CuCoC8N12 (No. 65) by r2SCAN+rVV10 (remark: not the ground state; doubtful) -> max. atomic spin moment m_s 0.928 μ_B
Ti3Cu2O (titanium copper oxide) (No. 213), (001) face, 10.0 Å thick film by BEEF-vdW -> work function Φ 4.0 eV
MgCd7Si4 (magnesium cadmium silicide) (No. 215) by MS-PBEl -> reflectance at 589 nm 57.51 %, extinction coefficient k at 193 nm 1.978
Ta2Nb intermetallic, (10-10)-cut slab, approx. thickness: 12 Å, orientation: {211} (parent cubic basis), substitution: Zr for outermost Ta by SCAN+rVV10 -> work function Φ 3.3 eV
NiGeO3 (No. 148) by DFT-HSE06 -> cell parameter a 4.919 Å, cell parameter along the c axis 13.73 Å, calculated density 6.210 g/cm3, mean nearest-neighbour (NN) spacing 1.890 Å, shortest nearest-neighbor distance 1.857 Å
InAlSe2 (P-1) by DFT-PBEsol (remark: without LO-TO splitting) -> highest-frequency Γ mode without LO–TO splitting 410 1/cm
Ti2WNi intermetallic (No. 225), neutral vacant Ti site (Vac_Ti), 32-atom supercell by SG4 -> density of states N(E) averaged over approximately E_F ± 0.4 eV 0.907 states/eV per atom
Zn4SeTe3 (P3m1) by PET-MAD-S 1.6 (machine-learned potential) -> E_f -0.6 eV/atom
YZnAsO (R-3m) by DFT-HSE06 -> theoretical E_g^dir 1.517 eV, directionally averaged hole effective mass (harmonic mean) 0.309 m₀ [experiment: YZnAsO (P4/nmm): band gap 1.9 eV (optical)]
Al2Ga2BAs5 (11-20) surface (No. 160), 7.8 Å thick film by optB86b-vdW -> ionisation energy 5.3 eV
Ir4Pd5 intermetallic (No. 139) by DFT-HSE06 -> E_f 0.2 eV/atom
PtPd2Ag6 intermetallic (No. 12), (100) face, 4.2 Å thick film by DFT-PBEsol (remark: doubtful) -> density of states N(E) averaged over approximately E_F ± 0.2 eV 0.453 states/eV per atom
potassium manganese trifluoride, (100)-cut slab, t ≈ 9 Å, outermost F atoms replaced with H by DFT-HSE06 -> max. atomic spin moment m_s 4.443 μ_B
Co5Pd intermetallic (No. 164) by DFT (LDA) -> density of states N(E) averaged over approximately E_F ± 0.4 eV 1.108 states/eV per atom, spin polarization near E_F -34.57 %, max. atomic spin moment m_s 1.708 μ_B
LaAuZnAs2 (lanthanum gold zinc arsenide) (No. 156), (11-20) face, 4.3 Å thick film by vdW-DF3-opt1 -> electron affinity 3.2 eV
Ni6Cu3Sn2Sb (P-3m1) by PBEsol+DMFT -> largest long-lived d-shell local moment in the paramagnetic state 0.054 μ_B, largest unscreened (instantaneous) d-shell local moment 0.934 μ_B, quasi-particle mass in units of the bare band mass 1.258